Computed values

## Pb2HfTiN4 (space group Pmc21), 2 + 2 superlattice
PBE results
theoretical bandgap: 1.94 eV

## cubic CsSnCl3 (space group Pm-3m)
LDA results
theoretical bandgap: 0.47 eV
observed: band gap 2.83 eV (cubic perovskite, powder, 300 K, UV-visible diffuse reflectance)